First-principles data

| Formula | Symmetry | System | Functional | Remark | Largest spin moment on one atom [μB] | measured |
|---|---|---|---|---|---|---|
| K<sub>2</sub>CoNiF<sub>6</sub> | Fm-3m, cubic | - | PBE+U | - | 2.770 | - |
| Rb<sub>4</sub>CrPtF<sub>12</sub> | R-3m, rhombohedral | constrained to the K<sub>4</sub>CrPtF<sub>12</sub> lattice | PBEsol | - | 2.045 | - |
| paraelectric hexagonal yttrium manganite | - | ε<sub>biax</sub> = +2% in the (10-10) plane, all other strains zero | PBE | - | 3.597 | unstrained YMnO3 (hexagonal, P63cm): ordered moment = 2.9 μB (for Mn, 30 K, neutron powder diffraction) |
| cubic perovskite strontium cobaltite | - | (001)-plane biaxial strain: -0.8% | HSE06 | - | 2.046 | unstrained SrCoO3 (cubic perovskite, Pm-3m): ordered moment = 2.1 μB (polycrystal, for Co, electrochemical synthesis) |
| Cs2FeP2O7 | Cc | - | r2SCAN | - | 3.650 | - |
| Sr<sub>2</sub>NiTeO<sub>6</sub> | I4/m, tetragonal | - | PW91+U | not the ground state | 1.815 | - |
| Tl5VO4 | Pmn21 | - | r2SCAN | - | 0.000 | - |
| Sr2LaRuO6 | R-3 | (11-20) plane strained biaxially by +3%, remaining dimensions unchanged | vdW-DF | - | 1.956 | - |